HSE06 run on trigonal NbMo2SiC4 (space group P3m1, No. 156), P3m1 ordering, 20% unlike pairs finished: average DOS within approximately ±0.4 eV of the Fermi level = 0.335 states/eV per atom
PBEsol run on corundum-type Mg4Ta2O9 (space group P-3c1), at 3 GPa finished: mean atomic volume = 10.6 Å³ per atom; vs expt.: Mg4Ta2O9 (P-3c1) at ambient pressure: volume = 10.82 Å³/atom (diffraction)
LDA run on monoclinic AgGaSeSO8 (space group C2/m, No. 12), C2/m ordering, 100% unlike pairs (remark: doubtful) finished: directionally averaged hole effective mass (harmonic mean) = 4.678 m_e
PET-OMat-S (machine-learned potential) run on WCu4 (space group I4/m) finished: elastic stiffness c44 = 52.57 GPa, Poisson's ratio (Voigt–Reuss–Hill average) = 0.408, longitudinal acoustic velocity (polycrystalline average) = 4.328 km/s, S-wave velocity of the polycrystalline material = 1.706 km/s, Debye temperature (elastic) = 246.5 K
SCAN+rVV10 run on monoclinic ZrS3 (space group P2_1/m, No. 11), ε_[001] = -2.25%, uniaxial finished: directionally averaged hole effective mass (harmonic mean) = 0.947 m_e; vs expt.: unstrained ZrS3 (P21/m): hole mass = 0.49 m_e (along a, nano-ARPES)
PBEsol run on rhombohedral YNi2TaO6 (space group R3, No. 146) finished: elastic stiffness c33 = 213.6 GPa, elastic stiffness c44 = 70.31 GPa, maximum spin magnetic moment on a single atom = 1.377 μB, Poisson's ratio (Voigt–Reuss–Hill average) = 0.338, longitudinal acoustic velocity (polycrystalline average) = 5.816 km/s, S-wave velocity of the polycrystalline material = 2.879 km/s
r²SCAN run on M-type LuTaO4, (100) plane strained biaxially by -1% finished: directionally averaged hole effective mass (harmonic mean) = 1.899 m_e, E_strain = 3.078 meV/atom, mean biaxial stress (tension positive) = -3.645 GPa
PBEsol run on K2UBr6 (space group Fm-3m) finished: maximum spin magnetic moment on a single atom = 1.920 μB
r²SCAN run on tetragonal CrRh5 (space group P4/mmm, No. 123), ε_[100] = -1.2%, uniaxial finished: mean atomic volume = 13.3 Å³ per atom
r²SCAN run on rhombohedral In2Ga2Al3Sb7 (space group R3m, No. 160) finished: ΔHf = -0.23 eV/atom
mTASK run on CdCr2GeO6 (space group R3) finished: computed electronic band gap = 1.84 eV
AM05 run on monoclinic Ca5MgTe5S (space group Cm, No. 8) (remark: doubtful) finished: electron band mass = 0.38 m_e
MACE-MPA-0 (machine-learned potential) run on MoAu4 (space group I4/m) finished: ΔHf = 0.26 eV/atom
SevenNet-l3i5 (machine-learned potential) run on orthorhombic ScLiAlSn (space group Pmmm, No. 47) (remark: doubtful: it relaxed to a cell whose proportions differ from the given one's by over 8%) finished: Hill shear modulus = 30.45 GPa, Hill Young's modulus EH = 77.65 GPa, Poisson's ratio (Voigt–Reuss–Hill average) = 0.275, longitudinal acoustic velocity (polycrystalline average) = 4.843 km/s, S-wave velocity of the polycrystalline material = 2.698 km/s, Debye temperature (elastic) = 331.7 K
PBEsol run on NaBiS2 (space group R3m) finished: lowest optical-branch frequency at the BZ center (negative for an imaginary mode) = 84.72 1/cm, direction-averaged optical dielectric constant = 8.532, static refractive index n(0) averaged over directions = 2.921
PBEsol run on tetragonal Mn2Ir4InAl (space group P4/mmm, No. 123) finished: bulk elastic modulus = 235 GPa
r²SCAN run on tetragonal Nb3W4Mo (space group I4/mmm, No. 139), P = 5 GPa finished: mean atomic volume = 16.2 Å³ per atom
r²SCAN+D3(BJ) run on rhombohedral MgSc2S4 (space group R-3m, No. 166) finished: elastic stiffness c13 = 34.00 GPa, elastic stiffness c33 = 35.31 GPa, elastic stiffness c44 = 8.48 GPa, Poisson's ratio (Voigt–Reuss–Hill average) = 0.375
HSE06 run on Ag2CdSiSTe3 (space group Cm) finished: computed minimum direct energy gap = 1.208 eV
r²SCAN run on orthorhombic Au3NbS2Se2 (space group Cmm2, No. 35) finished: ΔHf = -0.41 eV/atom
PBEsol run on orthorhombic Ru5CuAl6 (space group Cmmm, No. 65) finished: ΔHf = -0.61 eV/atom
r²SCAN run on orthorhombic ordered Zr0.75Ti0.25O2 (space group Cmmm, No. 65) finished: ΔHf = -3.62 eV/atom
rVV10 run on trigonal PdTeSe (space group P-3m1, No. 164) finished: elastic stiffness c33 = 67.53 GPa, elastic stiffness c44 = 13.04 GPa, Poisson's ratio (Voigt–Reuss–Hill average) = 0.354
r²SCAN run on rhombohedral SrMg2Au2Al2 (space group R-3m, No. 166) finished: mean atomic volume = 22.5 Å³ per atom
r²SCAN run on rhombohedral VB3 (space group R-3m, No. 166), ε_[1-100] = -0.8%, uniaxial finished: average DOS within approximately ±0.2 eV of the Fermi level = 0.149 states/eV per atom, E_strain = 0.880 meV/atom, uniaxial tensile stress (negative in compression) = -4.524 GPa
r²SCAN run on MgIr4Ga3 (space group R-3m), at 8 GPa finished: average DOS within approximately ±0.2 eV of the Fermi level = 0.134 states/eV per atom
PET-OMat-S (machine-learned potential) run on tetragonal NdPt2SiGe (space group I4mm, No. 107) finished: mean atomic volume = 18.7 Å³ per atom
r²SCAN run on Hf5Pt3 (space group P-4m2) finished: ρ = 16.61 g/cm3, mean nearest-neighbor separation = 2.695 Å, cell length a = 5.293 Å, unit-cell parameter c = 5.273 Å, mean distance between the Hf site and its first-shell neighbors = 2.715 Å
r²SCAN run on La4IrSeS2 (space group P2/m), -2.4% uniaxial strain along [001] finished: cell length a = 7.424 Å, cell length b = 4.194 Å, unit-cell parameter c = 7.295 Å, ρ = 6.913 g/cm3, mean nearest-neighbor separation = 2.939 Å, shortest La nearest-neighbour distance = 2.885 Å
PBEsol run on FeCoPdNi (space group P2/m), +0.5% biaxial strain in the (001) plane finished: cell length a = 4.367 Å, cell length b = 2.624 Å, unit-cell parameter c = 4.396 Å, ρ = 9.698 g/cm3, mean nearest-neighbor separation = 2.548 Å, shortest Ni nearest-neighbour distance = 2.548 Å
r²SCAN run on trigonal RbNaMoF6 (space group P312, No. 149) (remark: doubtful: the run may have ended in a false, metastable or unconverged electronic or spin state) finished: lowest optical-branch frequency at the BZ center (negative for an imaginary mode) = -887.4 1/cm
r²SCAN run on monoclinic MnV2S2Se2 (space group C2/m, No. 12), up-up-down magnetic order finished: average DOS within approximately ±0.4 eV of the Fermi level = 0.525 states/eV per atom, spin polarization ratio near the Fermi energy = 5.17 %, maximum spin magnetic moment on a single atom = 3.506 μB